{"compound": "T2-Al₂MgC₂", "method": "r2SCAN", "volume [Å³/atom]": 11.4, "experiment": "volume = 11.49 Å³/atom (298 K, diffraction)"}
{"compound": "CrB-type tantalum monoboride", "system": "(111) facet", "method": "BEEF-vdW, on RPBE's structures", "adsorption energy of H by BEEF-vdW [eV]": -0.44}
{"compound": "trinickel boride", "space_group": "Pnma, No. 62", "method": "r2SCAN", "elongation of the equilibrium shape": 1.02, "flatness of the equilibrium shape": 1.07, "share of the equilibrium shape on its main form of face [%]": 13, "mean surface energy of the equilibrium shape [J/m²]": 2.538, "formation energy of a 5 nm particle [eV per atom]": -0.063, "sphericity of the equilibrium shape": 0.97}
{"compound": "VZn₂N₃", "space_group": "Cmc2₁, No. 36", "method": "r2SCAN", "net magnetic moment [μB/atom]": 0.00}
{"compound": "La11Au12GaBi16", "space_group": "P2", "method": "HSEsol", "formation energy [eV/atom]": -0.87}
{"compound": "BaMn2V2O8", "space_group": "I41/acd", "method": "r2SCAN+U", "volume [Å³/atom]": 13.2, "experiment": "volume = 13.03 Å³/atom (diffraction)"}
{"compound": "NdZnSbO", "space_group": "P4/nmm", "method": "HSE06+D3", "density [g/cm³]": 7.30, "energy above competing phases [meV/atom]": -70}
{"compound": "Sn₂Ti₃O₁₀", "space_group": "Cmm2, No. 35", "system": "Se substituting for Sn", "method": "the study of a defect in HSE06 (with r2SCAN's lattice and size correction)", "defect's donor level by HSE06, below the conduction-band bottom [eV]": 1.92, "defect's deepest level by HSE06, from the nearer band edge [eV]": 1.51}
{"compound": "TiAl2Si", "space_group": "I-4m2", "method": "r2SCAN", "shear modulus [GPa]": 103, "Young's modulus [GPa]": 244}
{"compound": "Mg₂Tl₂S₅", "space_group": "P-3m1, No. 164", "method": "r2SCAN+rVV10", "net magnetic moment [μB/atom]": 0.00}
{"compound": "Ni₅Hf₃", "space_group": "Cmcm, No. 63", "system": "(112) facet, non-spin-polarized", "method": "r2SCAN", "surface energy [J/m2]": 2.08}
{"compound": "SmCoGa2", "space_group": "Cmmm", "method": "r2SCAN", "remark": "4f moments left out", "largest atomic moment [μB]": 1.29, "magnetisation [T]": 0.00, "size of the spin polarisation at Fermi level [%]": 0.00, "lead of parallel spins over the best other order [meV per magnetic atom]": -78}